Computed values

lithium hydroxide (LiOH) (P2₁3, cubic) by r²SCAN+rVV10 → volume per atom 8 Å3/atom; vs lab value: LiOH (P4/nmm): volume 9.08 Å³/atom (diffraction)